Calculated properties

crystal & space group & case & measured & theory & result \\
\hline
hexagonal EuAuGe & P-6m2 & - & EuAuGe (Imm2): volume = 22.27 Å³/atom (diffraction) & HSE06 & volume 23.3 Å³/atom \\
orthorhombic Sr2OIBr & Ima2 & +1.5% (100) biaxial strain, out-of-plane dimension fixed & - & r2SCAN & static dielectric constant 11.2 \\
monoclinic Rb4AuHCl2 & P2/m & - & - & PBEsol+D3 & volume 34.4 Å³/atom \\
Sn5SiGe2 & Cm & - & - & PBEsol & formation energy 0.08 eV/atom \\